DFT results

GW (G₀W₀@PBE) run on ferroelectric orthorhombic HfO₂ finished: computed widest gap in the density of states around EF = 5.932 eV, computed energy of the lowest unoccupied state relative to the highest occupied state = 5.932 eV; vs expt.: HfO2 (monoclinic, P21/c): band gap 5.8 eV
r²SCAN run on InF₃ (R3̄c), Sn replacing In, on 1 of 8 sublattice sites finished: computed widest gap in the density of states around EF = 4.335 eV, computed energy of the lowest unoccupied state relative to the highest occupied state = 0.000 eV; vs expt.: undoped InF3 (R-3c): band gap 8.2 eV
HSE03 run on GeS, neutral S vacancy in a sheet, 32-atom cell finished: computed widest gap in the density of states around EF = 1.390 eV, computed energy of the lowest unoccupied state relative to the highest occupied state = 1.390 eV
DFT-LDA run on Al₂BAs₃ (P3m1), P replacing As (next to 1 B), on 1 of 12 sublattice sites finished: computed widest gap in the density of states around EF = 0.523 eV, computed energy of the lowest unoccupied state relative to the highest occupied state = 0.523 eV
GGA-PBE run on W₄S₇Se (Pm), neutral S monovacancy (site 1 of 7), 24 atoms/cell finished: computed widest gap in the density of states around EF = 0.348 eV, computed energy of the lowest unoccupied state relative to the highest occupied state = 0.348 eV
HSE06@PBE run on GaAl₃O₆ (Cm) finished: computed widest gap in the density of states around EF = 5.455 eV, computed energy of the lowest unoccupied state relative to the highest occupied state = 5.455 eV; vs expt.: GaAl3O6 (alloy, R-3c): band gap 7.88 eV (film, XPS energy-loss onset)
GGA-PBEsol run on ZnS (R3m), Br replacing S, doped at 1 in 16, biaxially strained by -1% in the (111) plane finished: computed widest gap in the density of states around EF = 1.944 eV, computed energy of the lowest unoccupied state relative to the highest occupied state = 0.000 eV; vs expt.: undoped ZnS (sphalerite, F-43m): band gap 3.6 eV (at Γ)
HSE06@PBE run on SnSi₅C₆ (P3m1), neutral Sn-on-Si antisite defect (site 1 of 5), 48 atoms/cell finished: computed widest gap in the density of states around EF = 1.594 eV, computed energy of the lowest unoccupied state relative to the highest occupied state = 1.594 eV
PBE0 run on ZnMg₂O₃ (P3̄m1) finished: computed widest gap in the density of states around EF = 5.715 eV, computed energy of the lowest unoccupied state relative to the highest occupied state = 5.715 eV
WC run on ZnNaAs (P4/nmm), Te replacing As, 25% Te-doped, under +2.25% (001) epitaxial strain finished: computed widest gap in the density of states around EF = 0.542 eV, computed energy of the lowest unoccupied state relative to the highest occupied state = 0.000 eV
GGA-PBEsol run on mullite-type Al₄Bi₂O₉, Cd replacing Bi, on 1 of 4 sublattice sites (remark: doubtful: the moment doesn't fit the electron count, so bands are partly filled on this k-mesh) finished: computed widest gap in the density of states around EF = 2.686 eV, computed energy of the lowest unoccupied state relative to the highest occupied state = 0.000 eV
HSE run on wurtzite AlAs (P63mc) finished: computed widest gap in the density of states around EF = 2.469 eV, computed energy of the lowest unoccupied state relative to the highest occupied state = 2.469 eV; vs expt.: AlAs (zinc blende, F-43m): band gap 2.15 eV (300 K, indirect)
HSE06@PBE run on PbSb₂O₃S₃ (Cm) finished: computed widest gap in the density of states around EF = 2.807 eV, computed energy of the lowest unoccupied state relative to the highest occupied state = 2.807 eV
TPSS run on B6P5As (Cm) finished: computed widest gap in the density of states around EF = 1.163 eV, computed energy of the lowest unoccupied state relative to the highest occupied state = 1.163 eV
rSCAN run on NiO (R-3m), Cd substituting for Ni, 1 in 14 finished: computed widest gap in the density of states around EF = 2.015 eV, computed energy of the lowest unoccupied state relative to the highest occupied state = 2.015 eV; vs expt.: undoped NiO (R-3m): band gap 4.0 eV (powder, O K-edge x-ray emission and absorption)
DFT-LDA run on Sn₂SiGeO₈ (Immm) finished: computed widest gap in the density of states around EF = 1.468 eV, computed energy of the lowest unoccupied state relative to the highest occupied state = 1.468 eV